Simulation summary

With rSCAN, we obtain for tetragonal CdP<sub>2</sub> (cadmium phosphide) (I4<sub>1</sub>22) (remark: doubtful: it includes the strain energy of another functional's geometry) a heat of formation of -0.17 eV/atom.
Calculations on rhombohedral ScSbSe<sub>2</sub>Te (R3m) with r2SCAN+rVV10 yield an effective mass of electrons of 0.76 m₀.
With LDA, we obtain for CsCl-type CsBr (at 3 GPa) (remark: without LO-TO splitting) a maximum zone-center phonon frequency (no LO-TO splitting) of 107 cm⁻¹. When CsBr (Pm-3m) at ambient pressure is measured, the highest zone-centre phonon is 76.39 cm⁻¹ (measured phonon dispersion).
Calculations on tetragonal Fe<sub>4</sub>CoO<sub>5</sub> (iron cobalt oxide) (I4/mmm) (+4.5% shear strain between [110] and [001]) with AM05 yield a magnetic moment of 1.90 μB/atom.
With HSE06@PBE, we obtain for CsGaS<sub>2</sub>-mC16 (C2/c) (-2.4% biaxial strain in the (001) plane) a calculated lowest direct bandgap of 4.134 eV.
With HSE06@PBE, we obtain for CdTe (cadmium telluride) a calculated band gap of 1.28 eV. As measured, it has a band gap of 1.5 eV (bulk).
With r2SCAN, we obtain for monoclinic Bi<sub>2</sub>V<sub>4</sub>O<sub>11</sub> (bismuth vanadium oxide) (C2/m) a magnetic moment of 0.06 μB/atom.
With r2SCAN, we obtain for hexagonal CSiO<sub>4</sub> (P-6m2) (remark: doubtful: it includes the strain energy of another functional's geometry) a heat of formation of -1.77 eV/atom.
With MACE-MPA-0 (machine-learned potential), we obtain for SrBi2O6 (P-31m) (+3% uniaxial strain along [0001], other dimensions held) (remark: without LO-TO splitting) a maximum zone-center phonon frequency (no LO-TO splitting) of 573 cm⁻¹.
With PBEsol, we obtain for double perovskite Ba<sub>2</sub>ZnMoO<sub>6</sub> (at 16 GPa) an average volume per atom of 12.0 Å³/atom.
With PBE, we obtain for TiSiC2 (P3m1) an average volume per atom of 11.8 Å³/atom.
Calculations on triclinic Li<sub>4</sub>Cr<sub>3</sub>MnO<sub>8</sub> (lithium chromium manganese oxide) (P-1) with PBE+U yield a heat of formation of -2.34 eV/atom.